First-principles data

formula & space group & case & functional & remark & result & lab value \\
\hline
AgAlSiO4 & I-4 & - & HSE & - & calculated min. direct gap 4.621 eV & - \\
orthorhombic LaGeN$_{2}$F & Cmcm & -2.4% strain along [100], no Poisson relaxation & HSE & - & calculated min. direct gap 2.635 eV; strain energy per atom 3.846 meV per atom; axial stress under uniaxial loading (tensile positive) -3.292 GPa & - \\
cubic TaPtAl & F$\bar{4}$3m & cell parameters taken from TaPtGa & HSE & - & calculated min. direct gap 1.210 eV & - \\
monoclinic GaAl$_{2}$N$_{2}$As & P2$_{1}$ & - & LDA & - & calculated min. direct gap 2.284 eV & - \\
K2TeS2 & Cmc21 & - & HISS & - & calculated min. direct gap 2.352 eV; direction-averaged hole mass m$_{h}$ (harmonic mean) 1.087 m_e; Hill shear modulus 9.09 GPa; Hill-averaged Young's modulus 23.55 GPa; ν$_{VRH}$ 0.295; aggregate compressional wave velocity V$_{P}$ 3.231 km/s & - \\
tetragonal Li$_{2}$ClI & I$\bar{4}$2d & - & GW (G₀W₀@r²SCAN) & - & calculated min. direct gap 6.986 eV & - \\
InGa2AlAs4 & Amm2 & -1% uniaxial strain along [100] & r²SCAN & - & calculated min. direct gap 0.800 eV & - \\
tetragonal magnesium telluride & P4$_{2}$/mnm & under 2 GPa & GW (G₀W₀@r²SCAN) & - & calculated min. direct gap 4.099 eV & MgTe (zincblende, F-43m) at ambient pressure: band gap 3.4 eV (direct, low temperature) \\
monoclinic CdSbO$_{2}$Cl & P2$_{1}$/m & - & PBE0 & - & calculated min. direct gap 4.307 eV & - \\
ScAl2CNO & R-3m & +3% uniaxial strain along [11-20] & M11 & doubtful: the k-mesh, or the interpolation on it, may be too coarse & calculated min. direct gap 8.810 eV & - \\
orthorhombic Hg$_{2}$Zn$_{3}$S$_{2}$Te$_{3}$ & Imm2 & - & HSE & - & calculated min. direct gap 0.704 eV & - \\
rhombohedral Ag$_{2}$PtF$_{6}$ & R$\bar{3}$ & [1$\bar{1}$00]–[0001] shear strain: +1.5% & DD-r²SCANH & - & calculated min. direct gap 6.228 eV & - \\
tetragonal Na$_{2}$CsNbO$_{4}$ & I$\bar{4}$2m & - & BLYP+D3(BJ) & - & calculated min. direct gap 4.136 eV & - \\
tetragonal Cs$_{2}$HgS$_{2}$ & I4/mmm & - & HSE & - & calculated min. direct gap 3.114 eV & - \\
trigonal Cd$_{5}$ZnS$_{4}$Te$_{2}$ & P3m1 & - & HSE & - & calculated min. direct gap 0.678 eV & - \\
Sc6AlN7 & R-3 & - & WC & doubtful: the gap is so narrow that the bands may be crossed or inverted & calculated min. direct gap 1.169 eV & - \\
monoclinic Mg$_{2}$As$_{2}$S$_{4}$BrCl & Cm & cell parameters taken from Mg$_{2}$Sb$_{2}$S$_{4}$BrCl & HSE & - & calculated min. direct gap 1.876 eV & - \\
rhombohedral Lu$_{2}$Sc$_{2}$InN$_{5}$ & R3m & - & rVV10 & - & calculated min. direct gap 1.165 eV & - \\
wolframite-type magnesium tungstate & - & - & r²SCAN & - & calculated min. direct gap 3.879 eV & band gap 4.95 eV (77 K, excitation threshold of thermally stimulated luminescence) \\
In3Ga4P4As3 & R3m & on the lattice of In3Al4P4As3 & HSE12s & - & calculated min. direct gap 0.863 eV & - \\
trigonal boron monosulfide & P$\bar{3}$m1 & - & HSE06+D3 & - & calculated min. direct gap 4.422 eV & - \\
trigonal Hg$_{2}$PbSSe$_{2}$ & P3m1 & - & LDA & doubtful: the gap is so narrow that the bands may be crossed or inverted & calculated min. direct gap 0.017 eV & - \\
rhombohedral Pb$_{2}$HfZrO$_{6}$ & R3 & - & r²SCAN & - & calculated min. direct gap 4.145 eV & - \\
monoclinic Mg$_{3}$Hg$_{3}$Se$_{2}$S$_{4}$ & Cm & cell parameters taken from Cd$_{3}$Hg$_{3}$Se$_{2}$S$_{4}$ & r²SCAN+SOC & - & calculated min. direct gap 1.149 eV & - \\